| Formula | Space group | Case | Theory | Work function [eV] | measured |
|---|---|---|---|---|---|
| Sn4Pt(001) | Ccce, #68 | t_film = 12.8 Å | PBE | 4.29 | Sn4Pt (orthorhombic Sn4Pt, Ccce): work function = 4.7 eV (film, (010) face, photoemission secondary electron cut-off) |
| ScNbSi4 | Amm2 | (010) surface, 7.3 Å film | PBE | 4.47 | - |